Simulation summary

Task: estimate the BEEF-vdW result for EuZn2P2 (P-3m1, #164).
Answer: longitudinal acoustic velocity (vL) 4.56 km/s, transverse elastic wave velocity 2.71 km/s and characteristic Debye temperature Θ 326 K

Task: estimate the BLYP result for hexagonal La2O2S.
Answer: a-axis length 4.120 Å and lattice parameter c 7.077 Å
As measured, it has a = 4.051, c = 6.943 Å (hexagonal).

Q: What does LDA give for rock-salt LaS (Fm-3m)?
A: The volume per atom is 24.0 A^3/atom.
Experiment gives LaS (Fm-3m) a volume of 25.08 Å³/atom (diffraction).

Q: What does HSE06+D3 give for Ag5SbS4 (Cmc21)?
A: The calculated bandgap is 1.51 eV.
Experiment gives it a band gap of 1.6 eV (stephanite).

Q: What does PBE give for siderite (FeCO3) (R-3c, #167)?
A: The formation energy per atom is -1.17 eV/atom.
Experimentally, it has a formation enthalpy of -740.6 kJ/mol, or -1.535 eV/atom (298 K).

Q: What does revTPSS give for FeBr2 (P-3m1, #164)?
A: The formation energy per atom is -0.45 eV/atom.
As measured, it has a formation enthalpy of -249.8 kJ/mol, or -0.863 eV/atom (298 K).

Task: estimate the r2SCANh result for zinc-blende AlAs (F-43m).
Answer: stiffness matrix element C33 120 GPa, stiffness matrix element C44 59.6 GPa and stiffness matrix element C66 59.6 GPa
In the lab, AlAs (F-43m) shows a C44 of 57 GPa (zincblende, 298 K).

Q: What does PBE+D3 give for Fe2GeO4 (Fd-3m) (remark: D3 may have made this false)?
A: The volume per atom is 10.6 A^3/atom.
When Fe2GeO4 (Fd-3m) is measured, the volume is 10.63 Å³/atom (diffraction).

Q: What does vdW-DF3-opt2 give for D03 Fe3Ga (Fm-3m)?
A: The stiffness matrix element C33 is 209 GPa, the stiffness matrix element C44 is 141 GPa and the stiffness matrix element C66 is 141 GPa.

Q: What does PBE0 give for AsI3 (R-3, #148)?
A: The formation energy per atom is -0.22 eV/atom.
Measurements on AsI3 (R-3) find a formation enthalpy of -56.9 kJ/mol (298 K).

Q: What does vdW-DF2 give for Tl (P63/mmc)?
A: The longitudinal acoustic velocity (vL) is 1.64 km/s, the transverse elastic wave velocity is 0.654 km/s and the characteristic Debye temperature Θ is 65.2 K.
Measurements on it find a longitudinal speed of sound of 1630 m/s, or 1.63 km/s (293 K), a transverse speed of sound of 480 m/s and a Debye temperature of 94 K (295 K).

Q: What does PBE+U give for Mn4Nb2O9 (P-3c1, #165)?
A: The volume per atom is 12.2 A^3/atom.
Measurements on Mn4Nb2O9 (P-3c1) find a volume of 11.74 Å³/atom (diffraction).

Q: What does HSE06 give for cubic Laves phase TaCo2 (remark: in its own antiferromagnetic order)?
A: The net magnetic moment μ is 0.00 Bohr magnetons per atom.

Task: estimate the r2SCAN0 result for PdSe (P42/mbc, #135) (based on the r2SCAN crystal structure).
Answer: calculated minimum direct energy gap 1.70 eV

Task: estimate the r2SCAN, at 300 K with vibrations result for rock-salt CsF (Fm-3m).
Answer: volume per atom 28.0 A^3/atom
Experimentally, it has a volume of 27.11 Å³/atom (diffraction).

Task: estimate the vdW-DF2 result for Cr2GeC MAX phase (P63/mmc, #194).
Answer: stiffness matrix element C33 250 GPa, stiffness matrix element C44 73.8 GPa and stiffness matrix element C66 55.2 GPa